Task: estimate the SCAN result for Pd₄Ni₂Ge₃ (palladium nickel germanide) (Amm2) (remark: doubtful: it includes the strain energy of another functional's geometry).
Answer: formation energy -0.4 eV/atom

Task: estimate the PBEsol0 result for PZT 50/50 (I4mm) (biaxially strained by -1.5% in the (001) plane).
Answer: computed minimum direct energy gap 4.475 eV

Task: estimate the DFT-PBEsol result for ZrTi₃Si₄ (zirconium titanium silicide) (Pm) (biaxially strained by +3% in the (100) plane).
Answer: DOS within ~0.4 eV of EF 0.421 states/eV per atom, strain energy 25.01 meV per atom and mean in-plane stress (negative in compression) 8.544 GPa

Task: estimate the DFT (LDA) result for a two-dimensional (2D) nanosheet of tungsten disulfide.
Answer: mean in-plane stiffness (2D Young's modulus) 151.8 N/m

As measured, Fe0.25Co0.25Ni0.25Pt0.25 (alloy, Fm-3m) has a saturation moment per atom of 1.456 μB (50 K, isothermal magnetization curve).
Task: estimate the LDA (VWN) result for CoFePtNi intermetallic (Pmmm).
Answer: total magnetic moment per atom 1.4 μB/atom

In experiments on BaAu5 (P6/mmm), the volume is 21.23 Å³/atom (diffraction).
Q: What does DFT-PBEsol give for BaAu₅ intermetallic (P6/mmm)?
A: The average volume per atom is 21 Å³/atom.

In experiments on InSb (F-43m), the shear modulus is 23 GPa (isotropic average). In experiments on InSb (zincblende, F-43m), the Young's modulus is 61.9 GPa (isotropic polycrystal average).
Q: What does PBE+D3(BJ) give for wurtzite indium antimonide (remark: doubtful)?
A: The modulus of rigidity (Hill average) is 17.45 GPa, the E_Hill is 45.92 GPa, the second-order elastic constant C11 is 65.48 GPa, the second-order elastic constant C12 is 35.25 GPa, the second-order elastic constant C13 is 22.15 GPa and the second-order elastic constant C33 is 84.02 GPa.

Q: What does optB88-vdW give for Pt₃Zn₅ intermetallic (Pmm2) (biaxially strained by +0.75% in the (001) plane)?
A: The DOS within ~0.2 eV of EF is 0.333 states/eV per atom.

Q: What does DFT-PBEsol give for BaCaTi₂O₆ (barium calcium titanium oxide) (P4/mmm) (under 8 GPa)?
A: The computed minimum direct energy gap is 2.160 eV.

Task: estimate the DFT (r2SCAN) result for InGaO₃ (indium gallium oxide) (R3c) (uniaxial ε_[0001] = +4.5%, ε⊥ = 0).
Answer: strain energy 16.81 meV per atom and uniaxial stress (tension positive) 10.59 GPa

Q: What does DFT (r2SCAN) give for Cs₂CuInCl₆ (cesium copper indium chloride) (Fm-3m)?
A: The formation energy is -1.6 eV/atom.

Task: estimate the DFT-PBEsol result for a two-dimensional (2D) nanosheet of TiSSe (strained +2% along both in-plane axes).
Answer: DOS within ~0.2 eV of EF 0.215 states/eV per atom, strain energy 4.640 meV per atom and mean normal membrane stress (tension positive) 1.533 N/m

Measurements on unstrained SiO2 (P6222) find a volume of 13.23 Å³/atom (diffraction).
Q: What does non-SCC DFTB (tight binding) give for SiO2 (P6222) (+1.2% biaxial strain in the (10-10) plane)?
A: The average volume per atom is 13 Å³/atom.

In the lab, unstrained BN (hexagonal, P63/mmc) shows a band gap of 6.4 eV (approximate).
Task: estimate the GW (G₀W₀@PBE) result for hexagonal boron nitride (ε_biax = +1.5% in the (0001) plane, all other strains zero).
Answer: computed energy gap 4.7 eV

Task: estimate the DFT-PBEsol result for HfZr2NbO8 (P-42m) (at 7.5 GPa) (remark: doubtful).
Answer: DOS within ~0.4 eV of EF 0.348 states/eV per atom

Task: estimate the vdW-DF-cx result for Cr₃MoO₁₂ (chromium molybdenum oxide) (I4mm) (under 6 GPa) (remark: doubtful).
Answer: average volume per atom 12 Å³/atom

Task: estimate the mBJ result for MgCuP (magnesium copper phosphide) (Pnma).
Answer: computed minimum direct energy gap 1.229 eV

Experimentally, FeGe (B20, P213) has a saturation moment per atom of 0.5 μB (bulk, field-saturated helimagnet).
Q: What does WC give for hexagonal iron germanide (P6/mmm) (FM)?
A: The total magnetic moment per atom is 0.6 μB/atom.

Q: What does DFT-PBE give for a two-dimensional (2D) nanosheet of Ge₅SiP₆ (strained +1.2% along both in-plane axes)?
A: The hole effective mass (harmonic mean over directions) is 2.716 m_0.

Task: estimate the PET-OMAD-S (machine-learned potential) result for Al3PAs2 (P3m1).
Answer: average volume per atom 22 Å³/atom

Task: estimate the DFT (r2SCAN) result for ThSbSe (P4/nmm).
Answer: average volume per atom 27 Å³/atom

Task: estimate the rev-vdW-DF2 result for SiSe2 (Ibam) (on the lattice of SiS2).
Answer: hole effective mass (harmonic mean over directions) 1.056 m_0

Measurements on unstrained FeSi (P213) find a smallest direct gap of 0.08 eV (single crystal, 4.2 K, infrared reflectivity and THz spectroscopy).
Task: estimate the DFT-PBE result for B20 iron monosilicide (ε_biax = +2% in the (111) plane, all other strains zero) (remark: doubtful: the gap is so narrow that the bands may be crossed or inverted).
Answer: computed minimum direct energy gap 0.160 eV

In the lab, La2Hf2O7 (pyrochlore, Fd-3m) shows an optical gap of 5.55 eV (film, indirect, annealed at 950 C, transmittance Tauc plot).
Q: What does hybrid DFT (HSE06) give for pyrochlore La2Hf2O7 (Fd-3m)?
A: The computed energy gap is 6.0 eV.

Q: What does rVV10 give for graphite (C) (P63/mmc) (+1% biaxial strain in the (0001) plane)?
A: The strain energy is 6.556 meV per atom and the mean in-plane stress (negative in compression) is 11.59 GPa.

Task: estimate the SCAN result for KCrSe₂ (potassium chromium selenide) (R-3m) (biaxially strained by +1.5% in the (0001) plane).
Answer: largest local magnetic moment (spin contribution) 3.162 Bohr magnetons

Q: What does rev-vdW-DF2 give for Ge₈SSe₄Te₃ (Pm) (uniaxial [010] strain of +3%) (remark: doubtful)?
A: The conduction-band effective mass is 0.24 m_0.

Q: What does DFT-PBE give for NaScHf₂O₆ (sodium scandium hafnium oxide) (Amm2) (remark: doubtful)?
A: The hole effective mass (harmonic mean over directions) is 1.805 m_0.

Task: estimate the DFT-PBEsol result for AlGaAsSb (P3m1) (remark: without LO-TO splitting).
Answer: highest optical phonon frequency at Γ 323 cm^-1

Task: estimate the PET-OMat-S (machine-learned potential) result for GeSi₃O₈ (Immm) (remark: without LO-TO splitting).
Answer: highest optical phonon frequency at Γ 877 cm^-1

Experimentally, PbSe0.5Te0.5 (alloy, Fm-3m) has a band gap of 0.3 eV (300 K, optical gap).
Q: What does TPSS give for Pb₂SeTe (P4/mmm) (remark: doubtful: the gap is so narrow that the bands may be crossed or inverted)?
A: The computed minimum direct energy gap is 0.079 eV.

In the lab, AlRu2Nb (Fm-3m) shows a volume of 14.43 Å³/atom (diffraction).
Q: What does DFT (r2SCAN) give for Heusler AlRu₂Nb?
A: The average volume per atom is 15 Å³/atom.